r2SCAN+rVV10 gives AlNaPo2 (I4/mcm, No. 140) a mean atomic volume of 30.9 Å3/atom.

DFT-r2SCAN gives SnAlLiO4 (Imma, No. 74) a mean atomic volume of 10.3 Å3/atom.

r2SCAN+rVV10 gives NaZnAsO4 (P63) a mean atomic volume of 13.6 Å3/atom.

DFT-r2SCAN gives IrNaS2 (R-3m, No. 166) a mean atomic volume of 17.8 Å3/atom.

r2SCAN+rVV10 predicts that CrB-type CaSi (Cmcm) has a mean atomic volume of 23.5 Å3/atom. In experiments on it, the volume is 24.22 Å³/atom (diffraction).

DFT-r2SCAN predicts that AlIrLa (Pnma, No. 62) has a mean atomic volume of 21.0 Å3/atom.

DFT-r2SCAN gives Co2BiKO6 (C2/m, No. 12) (spin polarization neglected) a mean atomic volume of 14.9 Å3/atom.

DFT-r2SCAN gives Be2CeN2 (I4/mmm, No. 139) a mean atomic volume of 9.8 Å3/atom.

r2SCAN+rVV10 gives AlC3N3 (Fm-3m, No. 225) a mean atomic volume of 20.0 Å3/atom.

DFT-r2SCAN gives CsCl-type BePd a mean atomic volume of 11.1 Å3/atom. When it is measured, the volume is 11.13 Å³/atom (diffraction).

r2SCAN+rVV10 gives Cs4ICl3 (Im-3m, No. 229) a mean atomic volume of 37.9 Å3/atom.

DFT-r2SCAN predicts that Cd2NaKF6 (Pmc21, No. 26) has a mean atomic volume of 15.1 Å3/atom.

DFT-r2SCAN gives TaAu3Sr2O6 (P6322, No. 182) a mean atomic volume of 17.0 Å3/atom.

DFT-r2SCAN gives Hf2IrPt5 (P-62m) a mean atomic volume of 16.0 Å3/atom.

r2SCAN+rVV10 predicts that BiIrLu (F-43m, No. 216) has a mean atomic volume of 23.4 Å3/atom.

DFT-r2SCAN predicts that Ca2PrMg4Ge4 (Immm) has a mean atomic volume of 22.5 Å3/atom.

DFT-r2SCAN gives Pd13Ca3Sb2 (Cmmm, No. 65) a mean atomic volume of 18.6 Å3/atom.

DFT-r2SCAN predicts that Hg3Te2Br2 (I213) has a mean atomic volume of 32.9 Å3/atom. When it is measured, the volume is 31.01 Å³/atom (diffraction).

DFT-r2SCAN gives Nd2PO2Cl (P21/m) a mean atomic volume of 19.2 Å3/atom.

DFT-r2SCAN predicts that Na2PO3 (C2/m) has a mean atomic volume of 13.0 Å3/atom.

DFT-r2SCAN predicts that ZnLa2BaO5 (I4/mcm, No. 140) has a mean atomic volume of 15.3 Å3/atom. Experimentally, it has a volume of 15.38 Å³/atom (diffraction).

DFT-r2SCAN predicts that Al3Ac3O9H (P1, No. 1) (spin polarization neglected) has a mean atomic volume of 11.1 Å3/atom.

DFT-r2SCAN gives Ni2CeGe2 (I4/mmm, No. 139) a mean atomic volume of 16.7 Å3/atom.

DFT-PBE gives CaPt (Pm-3m) a mean atomic volume of 21.3 Å3/atom.

DFT-r2SCAN predicts that V2Ti2Ga2N3 (P-3m1, No. 164) has a mean atomic volume of 11.3 Å3/atom.

r2SCAN+U predicts that VCoSr2O6 (Fm-3m, No. 225) has a mean atomic volume of 10.9 Å3/atom.

r2SCAN+rVV10 predicts that PbPd3H (Pm-3m, No. 221) has a mean atomic volume of 13.8 Å3/atom.

r2SCAN+rVV10 gives TiSi2N4 (P-3m1, No. 164) a mean atomic volume of 10.2 Å3/atom.

DFT-r2SCAN predicts that CdCu2O4 (I41/amd, No. 141) has a mean atomic volume of 12.2 Å3/atom.

DFT-r2SCAN gives CaBaLi2H6 (P4/mmm, No. 123) a mean atomic volume of 11.2 Å3/atom.

DFT-r2SCAN gives Ga2NiSr (Cmcm, No. 63) a mean atomic volume of 20.1 Å3/atom.

DFT-r2SCAN gives InNi2Tb5 (P212121, No. 19) a mean atomic volume of 24.7 Å3/atom.